Compound & Symmetry & System & lab value & Theory & Remark & Result \\
\hline
HfZrW2C4 & C2/m & - & - & PET-MAD-S 1.6 (machine-learned potential) & - & bulk modulus K 273 GPa \\
CsHg2GaTe4 & I222 & (001) surface, 18.9 Å film & - & r²SCAN & - & E$_{vac}$ − E$_{CBM}$ 3.81 eV \\
In2Se & P63/mmc & - & - & r²SCAN & - & E$_f$ -0.37 eV atom⁻¹ \\
NiP$_2$ & Pnnm & substitutional Cu on the Ni site ($\mathrm{Cu_{Ni}}$), 1/8 substitution & - & BLYP & doubtful: it includes the strain energy of another functional's geometry & substitution energy E$_{sub}$ 1.58 eV \\
CrIrGa$_2$ & Fm-3m & (110)-oriented surface, 4.3 Å thin film & - & r²SCAN & - & electronic density of states near the Fermi level (within about 0.2 eV) 0.597 states/eV per atom; spin polarization P close to the Fermi level 10.63 %; max. atomic spin moment m$_s$ 3.771 μ_B \\
Co3Ir3MoW & P-6m2 & Mn atom occupying a Co lattice site, 1/9 substitution & - & PET-OMat-S (machine-learned potential) & - & substitution energy E$_{sub}$ -0.03 eV \\
In$_4$HgSe$_3$ & Pmn2$_1$ & neutral Hg antisite on the In site ($\mathrm{Hg_{In}}$) (site 1 of 3), 32-site supercell & - & HSE & - & electronic density of states near the Fermi level (within about 0.4 eV) 0.224 states/eV per atom \\
KTaO$_3$ & C2/c & - & KTaO3 (perovskite, Pm-3m): formation enthalpy = -1408 kJ/mol (powder, calorimetry) & r2SCAN+D3(BJ)-ATM & doubtful: it includes the strain energy of another functional's geometry & E$_f$ -2.81 eV atom⁻¹ \\
MnCoFe$_6$Ni$_{16}$ & Cmmm & - & - & r²SCAN & - & E$_f$ -0.10 eV atom⁻¹ \\
Ti$_2$VFe & P4/mmm & - & - & GGA-PBEsol & without LO-TO splitting & highest optical phonon frequency at Γ 309 1/cm \\
G-phase MnAl$_{12}$ & - & substitutional Sb on the Mn site ($\mathrm{Sb_{Mn}}$), 1/4 substitution & - & LDA & - & electronic density of states near the Fermi level (within about 0.4 eV) 0.393 states/eV per atom \\
La8Bi3Te4Se & R-3m & neutral La vacancy (next to 3 Bi and 3 Te), 32-atom cell & - & HSEsol & - & electronic density of states near the Fermi level (within about 0.4 eV) 0.374 states/eV per atom \\
Ba$_3$Ca & C2/m & - & - & GGA-PBEsol & - & unit-cell edge length a 8.411 Å; unit-cell edge length b 8.411 Å; c-axis lattice parameter 12.87 Å \\
ZrOsAs & P31m & - & - & r²SCAN & doubtful: the cell's symmetry or starting geometry may have kept it from a lower structure & electronic density of states near the Fermi level (within about 0.4 eV) 0.458 states/eV per atom \\
Sc$_2$InN$_3$ & Cmcm & - & - & PET-OMAD-S+D3(BJ) (machine-learned potential) & - & volume per atom 11.4 Å³/atom \\
Li$_6$TaBiO$_8$ & Fmm2 & - & - & PBEsol0 & doubtful: it includes the strain energy of another functional's geometry & formation energy referenced to the I-43m phases of Li$_3$BiO$_4$ and Li$_3$TaO$_4$ 0.193 meV atom⁻¹ \\
Al2SbP & P-4m2 & - & - & HSE & - & calculated E$_g$ 1.23 eV \\
ScCu4ZnAl2 & P4/mmm & neutral Cu vacancy, 32-atom cell & - & GGA-PBEsol & - & electronic density of states near the Fermi level (within about 0.4 eV) 0.378 states/eV per atom \\
Hf3SnSSe7 & P3m1 & neutral Se vacancy (site 3 of 7), 36-atom cell & - & r2SCAN+rVV10 & doubtful: the moment doesn't fit the electron count, so bands are partly filled on this k-mesh & M$_{tot}$ per cell 1.811 μ_B; max. atomic spin moment m$_s$ 0.264 μ_B \\
Co$_3$Si & P6$_3$/mmc & substitutional Sb on the Si site ($\mathrm{Sb_{Si}}$), 1/6 substitution & - & r²SCAN & - & electronic density of states near the Fermi level (within about 0.4 eV) 1.090 states/eV per atom \\
CdZn3Te4 & R3m & (11-20) surface, 10.9 Å film & - & PET-OMat-S (machine-learned potential) & - & surface energy 0.20 J/m2 \\
HfTaSe$_2$Te$_2$ & Cm & sheet, 2-layer stack & - & GAM & - & calculated E$_g$ 0.00 eV \\
Rb$_2$PbSn$_2$Se$_4$ & C2/m & - & - & PET-OMat-S (machine-learned potential) & - & volume per atom 34.3 Å³/atom \\
orthorhombic Ta$_3$N$_5$ & - & substitutional Re on the Ta site ($\mathrm{Re_{Ta}}$) (site 2 of 2), 1/18 substitution & - & PBE0 & - & calculated energy separation between the highest filled and lowest empty states 1.818 eV; M$_{tot}$ per cell 2 μ_B; max. atomic spin moment m$_s$ 0.981 μ_B \\
Mg$_2$Cd$_2$ZnS$_5$ & Cm & (010)-oriented surface, 8.0 Å thin film & - & PBEsol+D3 & doubtful: it includes the strain energy of another functional's geometry & surface energy 0.74 J/m2 \\
InGa$_2$AlAs$_4$ & I-4 & neutral vacant Ga site ($\mathrm{Va_{Ga}}$) (site 1 of 2), 32-site supercell & - & HSE & - & calculated largest eigenvalue gap in the neighborhood of the Fermi level 1.102 eV; calculated energy separation between the highest filled and lowest empty states 0.000 eV \\
Ta$_4$V$_3$Rh & P4/mmm & substitutional Mo on the vanadium site ($\mathrm{Mo_{V}}$) (site 3 of 3), 1/12 substitution & - & optB88-vdW & - & electronic density of states near the Fermi level (within about 0.4 eV) 1.058 states/eV per atom \\
Sr$_2$YAgSe$_4$ & P2/m & neutral native Se interstitial ($\mathrm{Se_{i}}$), vs. pure elements, 32 atoms/cell & - & GGA-PBEsol & - & defect formation enthalpy ΔH$_f$ 0.78 eV \\
W$_2$Nb$_2$VCr$_3$C$_6$ & Pm & - & - & r²SCAN & doubtful: the cell and its end members may not have kept one structure & formation energy referenced to the R3m phases of WNbV$_2$C$_3$ and WNbCr$_2$C$_3$ 14.77 meV atom⁻¹ \\
Pt$_2$Si & I4/mmm & substitutional In on the Pt site ($\mathrm{In_{Pt}}$), 1/16 substitution & - & r2SCAN+SOC & - & substitution energy E$_{sub}$ 2.51 eV \\
ullmannite-type IrSbSe & P2$_1$3 & (001)-oriented surface, 12.4 Å thin film & - & SCAN & - & ionisation energy 5.08 eV \\
Cd$_4$ZnSe$_2$Te$_3$ & Imm2 & neutral vacant Cd site ($\mathrm{Va_{Cd}}$) (site 4 of 4), vs. pure elements, 30 atoms/cell & - & r²SCAN & - & defect formation enthalpy ΔH$_f$ 3.20 eV \\